Computed values

crystal	symmetry	case	functional	remark	result	measured
Cr5FeSe3Te3	P3m1	-1.5% biaxial strain in the (0001) plane, other dimensions held	GGA-PBEsol	-	density of states within about 0.4 eV of the Fermi energy 0.747 states/eV per atom; spin polarization around the Fermi energy 17.97 %; largest local magnetic moment (spin contribution) 3.079 Bohr magnetons; strain energy per atom 4.326 meV atom⁻¹; average in-plane stress (σxx + σyy)/2 (tensile > 0) -2.421 GPa	-
β-GaAlO3	-	+3% axial strain in the [010] direction	PBE0@PBE	-	theoretical Eg^dir 5.553 eV	GaAlO3 (alloy, R-3c): band gap 6.45 eV (film, XPS energy-loss onset)
FeTaTe4	P2/m	-	rev-vdW-DF2	-	mean Ta-site bond distance (CN = 6) 2.774 Å	-
InGa3As2Sb2	Cmm2, #35	biaxial ε∥ = +1%, (001) plane	PBE+D3	-	strain energy per atom 1.428 meV atom⁻¹; average in-plane stress (σxx + σyy)/2 (tensile > 0) 0.757 GPa	-
Au2InGaO4	C2/m, #12	-3% axial strain in the [001] direction	GGA-PBEsol	-	V/N 13 A^3/atom	-
HfZrO4	P-4m2, #115	-	GW (G₀W₀@PBE)	-	theoretical Eg 5.8 eV	-
WMoSe4	Pmmn, #59	-1% axial strain in the [010] direction	MACE-MPA-0+D3(BJ) (machine-learned potential)	-	lowest Γ-point phonon frequency excluding acoustic modes (imaginary reported as negative) 22.42 1/cm	-
AlB3N4	Imm2, #44	pressurized to 3 GPa	r2SCAN+D3(BJ)	doubtful	hole eff. mass (directional harmonic avg.) 1.126 m_e	-